Computed values

When CuGaS2 (I-42d) is measured, the electron mass is 0.13 m_e (phase-shift-difference). At the MS2 level, copper gallium disulfide (P6_3/mmc, no. 194) shows an average electron effective mass of 0.30 m0.
At the PET-OMAD-S+D3(BJ) (machine-learned potential) level, ordered In0.5Ga0.5Se0.5Te0.5 (R3m, no. 160) (-1.5% (0001) biaxial strain) shows a lowest zone-center optical phonon frequency (negative if imaginary) of 33.74 cm-1.
According to PET-MAD-S 1.6 (machine-learned potential), NbTa4HfC6 (P3m1, no. 156) has a formation enthalpy of -0.80 eV/atom.
At the PET-OMat-S (machine-learned potential) level, FePtNi6 (P4/mmm) (+1.5% biaxial strain in the (001) plane) shows a strain energy E_s of 3.713 meV atom⁻¹ and an average in-plane stress (tensile positive) of 3.310 GPa.
Measurements on Li8SnO6 (R-3) find a volume of 8.77 Å³/atom (diffraction). At the LDA level, octalithium stannate (P6_3cm, no. 185) shows a mean atomic volume of 9.3 Å³/atom.
According to PBE, WMoN2 (C2/m) (-1% uniaxial strain along [010]) has a strain energy E_s of 1.804 meV atom⁻¹ and a uniaxial stress (tension positive) of -5.181 GPa.
According to r2SCAN, Cu2AgPt (P2, no. 3) has an electronic density of states near the Fermi level (within about 0.2 eV) of 0.340 states/eV per atom.
At the LDA level, Nb3HfN4 (Imm2, no. 44) (+3% (100) biaxial strain) shows a calculated electronic band gap of 0.00 eV.
According to HSE06, a 2D slab of SbAsSe2Te has a calculated direct band gap of 1.103 eV.
According to MACE-MPA-0 (machine-learned potential), ordered Mg0.6Zn0.4S (I4/mmm, no. 139) (at 20 gigapascals) has a mean atomic volume of 14.5 Å³/atom.
According to r2SCAN, stannite Cu2HgSiTe4 (I-42m) has a lowest zone-center optical phonon frequency (negative if imaginary) of 36.31 cm-1.
As measured, Ge (Fd-3m) has a volume of 22.64 Å³/atom (298 K, diffraction). According to Tersoff (force field), germanium (Cmcm, no. 63) has a mean atomic volume of 25.0 Å³/atom.
At the PET-MAD-S 1.6 (machine-learned potential) level, Cd2Mg5O7 (I4/mmm, no. 139) ((001) biaxial strain, ε_∥ = +3%, ε_⊥ = 0) shows a strain energy E_s of 19.61 meV atom⁻¹ and an average in-plane stress (tensile positive) of 8.930 GPa.
Measurements on CuAl (C2/m) find a band gap of 0 eV (metallic, no gap). At the WC level, CuAl (Pm-3m, no. 221) (CsCl-type input structure) shows a calculated electronic band gap of 0.00 eV.
Measurements on AgCl (Fm-3m) find an electronic permittivity of 4 (table mostly at 300 K). According to r2SCAN+D4, chlorargyrite (silver(I) chloride) has a mean electronic dielectric constant ε_∞ of 4.575.
At the EAM (force field) level, A15 Mo3Al (Pm-3n) (remark: without LO-TO splitting) shows a top zone-centre optical mode of 324 cm-1.